First-principles data

Q: What does HSEsol give for ordered Mg0.25Zn0.75Te (I-42m)?
A: The calculated least direct gap is 2.38 eV, the calculated band gap with spin-orbit coupling is 2.07 eV, the density is 5.20 g/cm³ and the energy above competing phases is 12 meV/atom.
When Mg0.25Zn0.75Te (alloy, F-43m) is measured, the band gap is 2.4 eV (UV-vis-NIR transmittance).

Q: What does DFT-r2SCAN give for Ba2HoNbO6 (Fm-3m) (remark: 4f levels left out)?
A: The calculated least direct gap is 3.53 eV.

Task: estimate the DFT-r2SCAN result for BaCuSiTe3 (Pc).
Answer: calculated least direct gap 1.83 eV

Q: What does DFT-r2SCAN give for HfTeO5 (Cc)?
A: The calculated least direct gap is 2.16 eV.

Q: What does DFT-HSE06 give for Bi4GeTe7 (P-3m1)?
A: The calculated least direct gap is 0.96 eV and the calculated band gap with spin-orbit coupling is 0.00 eV.
In the lab, it shows a band gap of 0.17 eV (layered, alternating Bi2Te3 quintuple and GeBi2Te4 septuple layers, PbBi4Te7 type, single crystal, 23 K, ARPES) and a band gap of 0.21 eV (electrical resistivity).

Task: estimate the DFT-HSE06 result for Ba3FeTa2O9 (P-3m1).
Answer: calculated least direct gap 2.51 eV

Task: estimate the DFT-HSE06 result for MgGa2GeN4 (Pmn21).
Answer: calculated least direct gap 3.68 eV and calculated band gap with spin-orbit coupling 3.67 eV

Q: What does DFT-HSE06 give for LiNbO3-type ZnSnO3 (R3c)?
A: The calculated least direct gap is 3.15 eV.
Experiment gives ZnSnO3 (R3c) a band gap of 3.4 eV.

Q: What does DFT-HSE06 give for InGaTe3 (Cc)?
A: The calculated least direct gap is 1.43 eV.

Q: What does DFT-HSE06 give for CaGaAlSe4 (P4/nbm)?
A: The calculated least direct gap is 3.47 eV.

Task: estimate the r2SCAN+rVV10 result for anti-La2O3-type Mg3Sb2.
Answer: calculated least direct gap 1.76 eV

Task: estimate the DFT-HSE06 result for LaMnO(AsO4) (P-1).
Answer: calculated least direct gap 3.62 eV and calculated band gap with spin-orbit coupling 3.57 eV

Q: What does DFT-HSE06 give for ordered In0.5Ga0.5O (R32)?
A: The calculated least direct gap is 1.39 eV.

Task: estimate the DFT-HSE06 result for TlYTe4 (P4/nbm).
Answer: calculated least direct gap 1.61 eV and calculated band gap with spin-orbit coupling 0.45 eV

Task: estimate the DFT-HSE06 result for Bi4Te5S (R-3m).
Answer: calculated least direct gap 0.70 eV

Q: What does r2SCAN+U give for Hf2MoO6 (P-1)?
A: The calculated least direct gap is 1.57 eV.